According to Boltzmann equation in r²SCAN+rVV10, ScSiTe3 (R-3) (temperature: 300) has a mean lattice thermal conductivity at 300 K by the Boltzmann equation in r2SCAN of 4.71 W/(m K), a lattice thermal conductivity in its worst direction at 300 K by the Boltzmann equation in r2SCAN of 1.13 W/(m K), a ratio of the best direction's lattice thermal conductivity to the worst's at 300 K by the Boltzmann equation in r2SCAN of 5.77, a mean width of the phonons, as a share of their frequency, at 300 K by the Boltzmann equation in r2SCAN of 1.00 % and a share of the lattice thermal conductivity that is tunnelling between modes at 300 K by the Boltzmann equation in r2SCAN of 1.67 %.
According to Boltzmann equation in r²SCAN, AuScO2 (R-3m) (temperature: 300) has a mean lattice thermal conductivity at 300 K by the Boltzmann equation in r2SCAN of 17.68 W/(m K), a lattice thermal conductivity in its worst direction at 300 K by the Boltzmann equation in r2SCAN of 15.53 W/(m K), a ratio of the best direction's lattice thermal conductivity to the worst's at 300 K by the Boltzmann equation in r2SCAN of 1.41, a mean width of the phonons, as a share of their frequency, at 300 K by the Boltzmann equation in r2SCAN of 1.58 % and a share of the lattice thermal conductivity that is tunnelling between modes at 300 K by the Boltzmann equation in r2SCAN of 0.81 %.
According to Boltzmann equation in r²SCAN+rVV10, Tl3GeTe3 (R-3) (temperature: 300) has a mean lattice thermal conductivity at 300 K by the Boltzmann equation in r2SCAN of 0.25 W/(m K), a lattice thermal conductivity in its worst direction at 300 K by the Boltzmann equation in r2SCAN of 0.24 W/(m K), a ratio of the best direction's lattice thermal conductivity to the worst's at 300 K by the Boltzmann equation in r2SCAN of 1.09, a mean width of the phonons, as a share of their frequency, at 300 K by the Boltzmann equation in r2SCAN of 7.29 % and a share of the lattice thermal conductivity that is tunnelling between modes at 300 K by the Boltzmann equation in r2SCAN of 40.08 %.
According to Boltzmann equation in r²SCAN, Mg2SiO4 (Fd-3m) (temperature: 300) has a mean lattice thermal conductivity at 300 K by the Boltzmann equation in r2SCAN of 33.18 W/(m K), a lattice thermal conductivity in its worst direction at 300 K by the Boltzmann equation in r2SCAN of 33.18 W/(m K), a ratio of the best direction's lattice thermal conductivity to the worst's at 300 K by the Boltzmann equation in r2SCAN of 1.00, a mean width of the phonons, as a share of their frequency, at 300 K by the Boltzmann equation in r2SCAN of 0.80 % and a share of the lattice thermal conductivity that is tunnelling between modes at 300 K by the Boltzmann equation in r2SCAN of 2.00 %. Experimentally, Mg2SiO4 (forsterite, Pnma) has a thermal conductivity of 3.3 W/(m K) (ceramic).
At the Boltzmann equation in r²SCAN+rVV10 level, IrSiSe (P21/c) (temperature: 300, grain: 20) shows a mean lattice thermal conductivity at 300 K by the Boltzmann equation in r2SCAN of 27.16 W/(m K), a lattice thermal conductivity in its worst direction at 300 K by the Boltzmann equation in r2SCAN of 23.85 W/(m K), a ratio of the best direction's lattice thermal conductivity to the worst's at 300 K by the Boltzmann equation in r2SCAN of 1.26, a mean width of the phonons, as a share of their frequency, at 300 K by the Boltzmann equation in r2SCAN of 0.38 %, a share of the lattice thermal conductivity that is tunnelling between modes at 300 K by the Boltzmann equation in r2SCAN of 0.29 % and a mean lattice thermal conductivity in r2SCAN with dispersion forces at 300 K in grains of 20 nm of 4.58 W/(m K).
According to Boltzmann equation in r²SCAN, LiAgCdSnSe2S2 (C2) (temperature: 300) has a mean lattice thermal conductivity at 300 K by the Boltzmann equation in r2SCAN of 1.69 W/(m K), a lattice thermal conductivity in its worst direction at 300 K by the Boltzmann equation in r2SCAN of 1.54 W/(m K), a ratio of the best direction's lattice thermal conductivity to the worst's at 300 K by the Boltzmann equation in r2SCAN of 1.23, a mean width of the phonons, as a share of their frequency, in r2SCAN at 300 K of 3.2 % and a share of the lattice thermal conductivity that is tunnelling between modes at 300 K by the Boltzmann equation in r2SCAN of 5.24 %.
At the Boltzmann equation in r²SCAN level, ZnCo2O4 (Fd-3m) (temperature: 300, grain: 1000) shows a mean lattice thermal conductivity at 300 K by the Boltzmann equation in r2SCAN of 57.68 W/(m K), a lattice thermal conductivity in its worst direction at 300 K by the Boltzmann equation in r2SCAN of 57.68 W/(m K), a ratio of the best direction's lattice thermal conductivity to the worst's at 300 K by the Boltzmann equation in r2SCAN of 1.00, a mean width of the phonons, as a share of their frequency, at 300 K by the Boltzmann equation in r2SCAN of 0.32 %, a share of the lattice thermal conductivity that is tunnelling between modes at 300 K by the Boltzmann equation in r2SCAN of 1.18 % and a mean lattice thermal conductivity in grains of 1000 nm at 300 K by the Boltzmann equation in r2SCAN of 43.84 W/(m K).
At the Boltzmann equation in r²SCAN level, kyanite (Al2SiO5) (P-1) (temperature: 300) shows a mean lattice thermal conductivity at 300 K by the Boltzmann equation in r2SCAN of 23.31 W/(m K), a lattice thermal conductivity in r2SCAN at 300 K in the worst direction of 21.2 W/(m K), a ratio of the best direction's lattice thermal conductivity to the worst's at 300 K by the Boltzmann equation in r2SCAN of 1.26, a mean width of the phonons, as a share of their frequency, at 300 K by the Boltzmann equation in r2SCAN of 0.76 % and a share of the lattice thermal conductivity that is tunnelling between modes at 300 K by the Boltzmann equation in r2SCAN of 3.60 %. In experiments on it, the thermal conductivity is 17.4 W/(m K) (kyanite, polycrystal, 298 K).
At the Boltzmann equation in r²SCAN+rVV10 level, NaBeP (P-6m2) (temperature: 300) shows a mean lattice thermal conductivity at 300 K by the Boltzmann equation in r2SCAN of 14.61 W/(m K), a lattice thermal conductivity in r2SCAN with dispersion forces at 300 K in the worst direction of 6.22 W/(m K), a ratio of the lattice thermal conductivity in r2SCAN with dispersion forces at 300 K in the best direction to that in the worst of 3, a mean width of the phonons, as a share of their frequency, in r2SCAN with dispersion forces at 300 K of 1.0 % and a share of the lattice thermal conductivity that is tunnelling between modes at 300 K by the Boltzmann equation in r2SCAN of 0.00 %.
According to Boltzmann equation in r²SCAN+rVV10, Al2CS (R-3m) (temperature: 300) has a mean lattice thermal conductivity at 300 K by the Boltzmann equation in r2SCAN of 68.09 W/(m K), a lattice thermal conductivity in r2SCAN with dispersion forces at 300 K in the worst direction of 3.71 W/(m K), a ratio of the best direction's lattice thermal conductivity to the worst's at 300 K by the Boltzmann equation in r2SCAN of 27.04, a mean width of the phonons, as a share of their frequency, in r2SCAN with dispersion forces at 300 K of 0.5 % and a share of the lattice thermal conductivity that is tunnelling between modes at 300 K by the Boltzmann equation in r2SCAN of 0.15 %.
At the Boltzmann equation in r²SCAN level, Ba3Sr2Co2N4 (P21/c) (temperature: 300) (remark: without scattering by spins) shows a mean lattice thermal conductivity at 300 K by the Boltzmann equation in r2SCAN of 0.81 W/(m K), a lattice thermal conductivity in its worst direction at 300 K by the Boltzmann equation in r2SCAN of 0.71 W/(m K) and a ratio of the best direction's lattice thermal conductivity to the worst's at 300 K by the Boltzmann equation in r2SCAN of 1.33.
At the Boltzmann equation in r²SCAN level, Mn2BPN4 (I-4) (temperature: 300) (remark: without scattering by spins) shows a mean lattice thermal conductivity at 300 K by the Boltzmann equation in r2SCAN of 44.67 W/(m K), a lattice thermal conductivity in r2SCAN at 300 K in the worst direction of 42.3 W/(m K) and a ratio of the best direction's lattice thermal conductivity to the worst's at 300 K by the Boltzmann equation in r2SCAN of 1.08.
At the Boltzmann equation in r²SCAN level, BaWSiN4 (P63) (temperature: 300) shows a mean lattice thermal conductivity at 300 K by the Boltzmann equation in r2SCAN of 1.75 W/(m K), a lattice thermal conductivity in its worst direction at 300 K by the Boltzmann equation in r2SCAN of 1.18 W/(m K), a ratio of the best direction's lattice thermal conductivity to the worst's at 300 K by the Boltzmann equation in r2SCAN of 2.47, a mean width of the phonons, as a share of their frequency, in r2SCAN at 300 K of 6.9 % and a share of the lattice thermal conductivity that is tunnelling between modes at 300 K by the Boltzmann equation in r2SCAN of 30.97 %.
According to Boltzmann equation in r²SCAN+rVV10, PbHfSe3 (Pnma) (temperature: 300) has a mean lattice thermal conductivity at 300 K by the Boltzmann equation in r2SCAN of 1.20 W/(m K), a lattice thermal conductivity in its worst direction at 300 K by the Boltzmann equation in r2SCAN of 0.50 W/(m K), a ratio of the best direction's lattice thermal conductivity to the worst's at 300 K by the Boltzmann equation in r2SCAN of 4.85, a mean width of the phonons, as a share of their frequency, at 300 K by the Boltzmann equation in r2SCAN of 2.70 % and a share of the lattice thermal conductivity that is tunnelling between modes at 300 K by the Boltzmann equation in r2SCAN of 8.51 %.
According to Boltzmann equation in r²SCAN, Pb2Hf7O16 (R-3) (temperature: 300) has a mean lattice thermal conductivity at 300 K by the Boltzmann equation in r2SCAN of 2.32 W/(m K), a lattice thermal conductivity in its worst direction at 300 K by the Boltzmann equation in r2SCAN of 2.24 W/(m K), a ratio of the best direction's lattice thermal conductivity to the worst's at 300 K by the Boltzmann equation in r2SCAN of 1.11, a mean width of the phonons, as a share of their frequency, in r2SCAN at 300 K of 3.7 % and a share of the lattice thermal conductivity that is tunnelling between modes at 300 K by the Boltzmann equation in r2SCAN of 28.84 %.
At the Boltzmann equation in r²SCAN+rVV10 level, BaCaCd2Sn2P4 (R3m) (temperature: 300) shows a mean lattice thermal conductivity at 300 K by the Boltzmann equation in r2SCAN of 2.73 W/(m K), a lattice thermal conductivity in its worst direction at 300 K by the Boltzmann equation in r2SCAN of 1.74 W/(m K), a ratio of the best direction's lattice thermal conductivity to the worst's at 300 K by the Boltzmann equation in r2SCAN of 1.86, a mean width of the phonons, as a share of their frequency, at 300 K by the Boltzmann equation in r2SCAN of 1.70 % and a share of the lattice thermal conductivity that is tunnelling between modes at 300 K by the Boltzmann equation in r2SCAN of 4.21 %.
According to Boltzmann equation in r²SCAN, ZrSnO4 (Pmmm) (temperature: 300) has a mean lattice thermal conductivity at 300 K by the Boltzmann equation in r2SCAN of 24.03 W/(m K), a lattice thermal conductivity in its worst direction at 300 K by the Boltzmann equation in r2SCAN of 20.51 W/(m K), a ratio of the best direction's lattice thermal conductivity to the worst's at 300 K by the Boltzmann equation in r2SCAN of 1.50, a mean width of the phonons, as a share of their frequency, at 300 K by the Boltzmann equation in r2SCAN of 1.30 % and a share of the lattice thermal conductivity that is tunnelling between modes at 300 K by the Boltzmann equation in r2SCAN of 2.00 %.
At the Boltzmann equation in r²SCAN level, GaAl(BO3)2 (R-3) (temperature: 300, grain: 20) shows a mean lattice thermal conductivity at 300 K by the Boltzmann equation in r2SCAN of 20.83 W/(m K), a lattice thermal conductivity in its worst direction at 300 K by the Boltzmann equation in r2SCAN of 19.68 W/(m K), a ratio of the best direction's lattice thermal conductivity to the worst's at 300 K by the Boltzmann equation in r2SCAN of 1.09, a mean width of the phonons, as a share of their frequency, at 300 K by the Boltzmann equation in r2SCAN of 0.82 %, a share of the lattice thermal conductivity that is tunnelling between modes at 300 K by the Boltzmann equation in r2SCAN of 1.65 % and a mean lattice thermal conductivity in r2SCAN at 300 K in grains of 20 nm of 7.6 W/(m K).
At the Boltzmann equation in r²SCAN level, In4Se3 (Pnnm) (temperature: 300) shows a mean lattice thermal conductivity at 300 K by the Boltzmann equation in r2SCAN of 0.72 W/(m K), a lattice thermal conductivity in its worst direction at 300 K by the Boltzmann equation in r2SCAN of 0.41 W/(m K), a ratio of the best direction's lattice thermal conductivity to the worst's at 300 K by the Boltzmann equation in r2SCAN of 2.63, a mean width of the phonons, as a share of their frequency, at 300 K by the Boltzmann equation in r2SCAN of 3.97 % and a share of the lattice thermal conductivity that is tunnelling between modes at 300 K by the Boltzmann equation in r2SCAN of 16.91 %. When it is measured, the thermal conductivity is 0.84 W/(m K) (polycrystal, 323 K, less the electrons' part, laser flash).
According to Boltzmann equation in r²SCAN, ZnGaAsS (R3m) (temperature: 300, grain: 20) has a mean lattice thermal conductivity at 300 K by the Boltzmann equation in r2SCAN of 19.72 W/(m K), a lattice thermal conductivity in its worst direction at 300 K by the Boltzmann equation in r2SCAN of 19.45 W/(m K), a ratio of the best direction's lattice thermal conductivity to the worst's at 300 K by the Boltzmann equation in r2SCAN of 1.02, a mean width of the phonons, as a share of their frequency, at 300 K by the Boltzmann equation in r2SCAN of 1.43 %, a share of the lattice thermal conductivity that is tunnelling between modes at 300 K by the Boltzmann equation in r2SCAN of 0.61 % and a mean lattice thermal conductivity in r2SCAN at 300 K in grains of 20 nm of 3.82 W/(m K).
At the Boltzmann equation in r²SCAN level, BePO2N (P21) (temperature: 300) shows a mean lattice thermal conductivity at 300 K by the Boltzmann equation in r2SCAN of 58.71 W/(m K), a lattice thermal conductivity in r2SCAN at 300 K in the worst direction of 48.6 W/(m K), a ratio of the best direction's lattice thermal conductivity to the worst's at 300 K by the Boltzmann equation in r2SCAN of 1.36, a mean width of the phonons, as a share of their frequency, at 300 K by the Boltzmann equation in r2SCAN of 0.40 % and a share of the lattice thermal conductivity that is tunnelling between modes at 300 K by the Boltzmann equation in r2SCAN of 0.00 %.
According to Boltzmann equation in r²SCAN+rVV10, InAlSb2 (R3m) (temperature: 300) has a mean lattice thermal conductivity at 300 K by the Boltzmann equation in r2SCAN of 16.43 W/(m K), a lattice thermal conductivity in its worst direction at 300 K by the Boltzmann equation in r2SCAN of 13.18 W/(m K), a ratio of the best direction's lattice thermal conductivity to the worst's at 300 K by the Boltzmann equation in r2SCAN of 1.37, a mean width of the phonons, as a share of their frequency, in r2SCAN with dispersion forces at 300 K of 0.5 % and a share of the lattice thermal conductivity that is tunnelling between modes at 300 K by the Boltzmann equation in r2SCAN of 0.21 %.
According to Boltzmann equation in r²SCAN, GdYH2O2 (P-4m2) (temperature: 300) (remark: without scattering by spins) has a mean lattice thermal conductivity at 300 K by the Boltzmann equation in r2SCAN of 23.84 W/(m K), a lattice thermal conductivity in r2SCAN at 300 K in the worst direction of 21.6 W/(m K) and a ratio of the best direction's lattice thermal conductivity to the worst's at 300 K by the Boltzmann equation in r2SCAN of 1.15.
At the Boltzmann equation in r²SCAN level, Hf2ZrO6 (Imma) (temperature: 300) shows a mean lattice thermal conductivity at 300 K by the Boltzmann equation in r2SCAN of 12.00 W/(m K), a lattice thermal conductivity in r2SCAN at 300 K in the worst direction of 5.58 W/(m K), a ratio of the lattice thermal conductivity in r2SCAN at 300 K in the best direction to that in the worst of 2.8, a mean width of the phonons, as a share of their frequency, in r2SCAN at 300 K of 1.7 % and a share of the lattice thermal conductivity that is tunnelling between modes at 300 K by the Boltzmann equation in r2SCAN of 3.95 %.